Compound	Symmetry	Functional	Remark	Result	observed
(2 0 -1) monoclinic AsTeSe surface	C2/m	r²SCAN+rVV10	-	surface energy per unit area 0.18 J m-2	-
monoclinic Ir32PdIn15B32	C2/m	DFT-r2SCAN	-	calculated density 13.77 g/cm3; E_compound − E_competing phases 11 meV atom⁻¹; cohesive energy of the solid 6.06 eV/atom; N(EF) 0.24 per eV per atom	-
trigonal Pd8Ge3	P-3	DFT-r2SCAN	-	bulk modulus B 169 GPa	-
rhombohedral CdCN2	R-3m	a search for hops corrected in HSE06 (with a learned potential, which alone relaxed some or all structures)	here with no correction for the supercell's size	lowest barrier to long-range interstitial Cu migration with the HSE06 hybrid functional 0.623 eV	-
PbFCl-type PrOCl	P4/nmm	DFT-r2SCAN	-	r2SCAN electronic dielectric constant 4.09	-
Ba5Ti2W2O15	P-3m1	DFT-r2SCAN	-	magnetization M 0.00 μ_B/atom	-
triclinic Pr17Dy6ScO36	P1	DFT-HSE06	4f levels left out	theoretical VBM–CBM gap 5.35 eV	-
AlSiP3	Pnma	DFT-r2SCAN	-	mean atomic volume 17.8 Å3/atom	volume = 17.61 Å³/atom (diffraction)